Computed values

Task: estimate the GGA-PBE result for ScPO$_4$ (space group I$\bar{4}$, No. 82).
Answer: volume per atom 22 A^3/atom
Experiment gives ScPO4 (I41/amd) a volume of 10.50 Å³/atom (diffraction).

Task: estimate the PET-MAD-S 1.6 (machine-learned potential) result for TiWO$_4$ (space group Pmma, No. 51).
Answer: volume per atom 11 A^3/atom

Q: What does SevenNet-0 (machine-learned potential) give for FeMnB$_8$ (space group P2/m, No. 10)?
A: The volume per atom is 7 A^3/atom.

Task: estimate the GGA-PBE result for ordered Si$_{2.5}$Ge$_{0.5}$C$_2$ (space group P1, No. 1).
Answer: volume per atom 13 A^3/atom

Q: What does MACE-MPA-0 (machine-learned potential) give for Ni$_3$Fe$_2$ (space group C2/m, No. 12)?
A: The volume per atom is 11 A^3/atom.

Task: estimate the AM05 result for MnCoPdNi (space group Pmm2).
Answer: volume per atom 12 A^3/atom

Q: What does GGA-PBEsol give for SnHfPb$_2$O$_6$ (space group Pmm2, No. 25)?
A: The volume per atom is 14 A^3/atom.

Task: estimate the PET-OMat-S (machine-learned potential) result for HfZr3Ge4Si4 (space group C222).
Answer: volume per atom 17 A^3/atom

Q: What does DFT-LDA give for wurtzite InSb?
A: The volume per atom is 34 A^3/atom.
As measured, InSb (F-43m) has a volume of 33.85 Å³/atom (diffraction).

Q: What does SevenNet-l3i5 (machine-learned potential) give for TaInSe2 (space group P-6m2)?
A: The volume per atom is 24 A^3/atom.

Q: What does r²SCAN give for SnGe$_2$O$_6$ (space group C2/c, No. 15)?
A: The volume per atom is 13 A^3/atom.

Task: estimate the PBE+D3(BJ) result for InBiSe$_2$Te (space group R3m, No. 160).
Answer: volume per atom 28 A^3/atom

Task: estimate the DFT-LDA result for zinc-blende GaSb.
Answer: volume per atom 28 A^3/atom

Q: What does GGA-PBEsol give for Ta$_4$ZrC$_5$ (space group C2/m, No. 12)?
A: The volume per atom is 11 A^3/atom.

Q: What does GGA-PBEsol give for L12 Ga$_3$Lu?
A: The volume per atom is 18 A^3/atom.
When Ga3Lu (Pm-3m) is measured, the volume is 18.11 Å³/atom (diffraction).

Task: estimate the GFN1-xTB (tight binding) result for AlGa$_4$AsP$_3$Sb (space group Cm, No. 8).
Answer: volume per atom 23 A^3/atom